{"formula": "Pt7AuSb16", "sg": "P-1", "xc": "r2SCAN+rVV10", "mean atomic volume [Å³ per atom]": 23}
{"formula": "CsK2Sc9Te12", "sg": "C2/m", "xc": "r2SCAN+rVV10", "mean atomic volume [Å³ per atom]": 29}
{"formula": "Zn8Ta7O24(NSO3)", "sg": "Pm", "xc": "r2SCANh", "mean atomic volume [Å³ per atom]": 13}
{"formula": "Hf5In3", "sg": "P63/mcm", "xc": "DFT-r2SCAN", "mean atomic volume [Å³ per atom]": 22}
{"formula": "Sn2SiS4", "sg": "I-42d", "xc": "r2SCAN+rVV10", "mean atomic volume [Å³ per atom]": 27}
{"formula": "Lu3C", "sg": "P-3m1", "xc": "DFT (LDA)", "mean atomic volume [Å³ per atom]": 21}
{"formula": "KAc3GeTe3", "sg": "P21/m", "xc": "r2SCAN+rVV10", "mean atomic volume [Å³ per atom]": 38}
{"formula": "GaNbO4", "sg": "P2/c", "xc": "DFT-HSE06", "mean atomic volume [Å³ per atom]": 11, "observed": "GaNbO4 (C2): volume 12.59 Å³/atom (diffraction)"}
{"formula": "Hf4Zr15N20", "sg": "P-3m1", "xc": "DFT-r2SCAN", "mean atomic volume [Å³ per atom]": 12}
{"formula": "YCuSeS", "sg": "Pnma", "xc": "DFT-r2SCAN", "mean atomic volume [Å³ per atom]": 22}
{"formula": "IrOs2O6", "sg": "P42/mnm", "xc": "DFT-r2SCAN", "mean atomic volume [Å³ per atom]": 11}
{"formula": "RbYHf2O6", "sg": "P21/c", "xc": "DFT-r2SCAN", "mean atomic volume [Å³ per atom]": 14}